Simulation summary

Crystal, Symmetry, Case, Functional, Remark, Result, experiment
Ta4MnS8, P63/mmc, "+2.4% biaxial strain in the (0001) plane, other dimensions held", PBE, -, largest single-site spin moment (m_max) 3.993 Bohr magnetons; strain energy per atom 15.63 meV per atom; direction-averaged in-plane stress σip (positive for tension) 5.488 GPa, "unstrained Mn0.25TaS2 (alloy): ordered moment 4.2 μB (for Mn, 4.2 K)"
orthorhombic VMnRbF6, "Imma, #74", -, r2SCAN, -, largest single-site spin moment (m_max) 4.600 Bohr magnetons, -
rhombohedral NiCrBa3O6, "R-3c, #167", -, r2SCAN, -, largest single-site spin moment (m_max) 2.230 Bohr magnetons, -
Fe3GaO6, R3, +0.5% biaxial strain in the (0001) plane, PBEsol, -, largest single-site spin moment (m_max) 3.992 Bohr magnetons, -
NaMnH3, Pm-3m, -1.5% biaxial strain in the (111) plane, HSE06, not the ground state, largest single-site spin moment (m_max) 4.177 Bohr magnetons, -
orthorhombic CrCl2 (chromium(II) chloride), "Pnn2, #34", -, PBEsol, -, largest single-site spin moment (m_max) 3.321 Bohr magnetons, "CrCl2 (Pnnm): ordered moment 3.68 μB (for Cr, 4.2 K)"
rhombohedral CoScCa3O6, "R-3c, #167", -, PBE+U, -, largest single-site spin moment (m_max) 0.000 Bohr magnetons, -
orthorhombic VMnNaO4, "Pnma, #62", -, PBE+U, -, largest single-site spin moment (m_max) 4.600 Bohr magnetons, -
cubic MnAl (manganese aluminum), "Pm-3m, #221", -, r2SCAN, not the ground state, largest single-site spin moment (m_max) 3.166 Bohr magnetons, "MnAl (τ, P4/mmm): ordered moment 1.94 μB (for Mn)"
trigonal MoVSeTe3, "P3m1, #156", -, LDA, -, largest single-site spin moment (m_max) 0.593 Bohr magnetons, -
monoclinic MnCdSSe, "Cm, #8", -, HSEsol, -, largest single-site spin moment (m_max) 4.400 Bohr magnetons, -
rhombohedral CrAgSeTe, "R3m, #160", +3% biaxial strain in the (0001) plane, MS2, -, largest single-site spin moment (m_max) 2.773 Bohr magnetons, -
Na2Mn2Ge2O7, P-31m, -, PBE+U, -, largest single-site spin moment (m_max) 4.610 Bohr magnetons, -
Gd3Pt4Ge6, P21/m, -, PBE+U, -, largest single-site spin moment (m_max) 6.920 Bohr magnetons, -
M′-neodymium tantalate, -, +1% biaxial strain in the (010) plane, PBEsol, -, largest single-site spin moment (m_max) 2.814 Bohr magnetons; direction-averaged in-plane stress σip (positive for tension) 2.966 GPa, -
Rh11PdNi2B6, Cm, -, PBE, -, largest single-site spin moment (m_max) 0.000 Bohr magnetons, -
CoCl2 (cobalt chloride), -, "two-dimensional (2D) nanosheet, +1.5% uniaxial strain along a shortest lattice vector, other dimensions held", PBE, -, largest single-site spin moment (m_max) 2.510 Bohr magnetons, -
MgVO3, Cmcm, -, WC, -, largest single-site spin moment (m_max) 0.691 Bohr magnetons, -
CeNi2Ga2, I4/mmm, -, PW91, doubtful, largest single-site spin moment (m_max) 0.286 Bohr magnetons, -
cubic CoTi, "Pm-3m, #221", at 12 GPa, r2SCAN, doubtful, largest single-site spin moment (m_max) 1.250 Bohr magnetons, -
rhombohedral SnMn2NiO6, "R3, #146", -, AM05, not the ground state, largest single-site spin moment (m_max) 4.134 Bohr magnetons, -
rhombohedral MnCl2 (manganese(II) chloride), "R-3m, #166", on the lattice of NiCl2, LDA (VWN), -, largest single-site spin moment (m_max) 4.394 Bohr magnetons, -
rutile MnF2, P42/mnm, -, PBE, -, largest single-site spin moment (m_max) 4.852 Bohr magnetons, "ordered moment 5.04 μB (rutile, single crystal, for Mn, high-energy nonresonant magnetic x-ray diffraction)"
orthorhombic RuGdB4, "Pbam, #55", -, PBE+U, -, largest single-site spin moment (m_max) 6.860 Bohr magnetons, -
MnCdCl4, -, "two-dimensional (2D) nanosheet, +2.4% biaxial strain in its plane", PW91, -, largest single-site spin moment (m_max) 4.672 Bohr magnetons; strain energy per atom 5.988 meV per atom; average in-plane stress (tensile positive) 0.910 N/m, -
VSe2, -, sheet, MS2, -, largest single-site spin moment (m_max) 0.998 Bohr magnetons, -
cubic PtVSi, "F-43m, #216", -, HSEsol, -, largest single-site spin moment (m_max) 1.183 Bohr magnetons, -
SrV2Al2O7, P1, -, PBE+U, -, largest single-site spin moment (m_max) 1.880 Bohr magnetons, -
hexagonal TiGd3Sb5, "P63/mcm, #193", -, PBE+U, -, largest single-site spin moment (m_max) 6.930 Bohr magnetons, -
monoclinic H2MnO2, "C2/m, #12", +2% uniaxial strain along [100], LDA, -, largest single-site spin moment (m_max) 4.794 Bohr magnetons, "unstrained H2MnO2 (P-3m1): ordered moment 4.95 μB (for Mn, at a low temperature)"
siderite (iron carbonate), "R-3c, #167", spins alternating (10-10) planes, HSE03, -, largest single-site spin moment (m_max) 3.484 Bohr magnetons, "FeCO3 (calcite type, R-3c): ordered moment 5 μB (for Fe, neutron diffraction)"
cubic PbCrSr2O6, "Fm-3m, #225", -, HSE06, -, largest single-site spin moment (m_max) 2.206 Bohr magnetons, -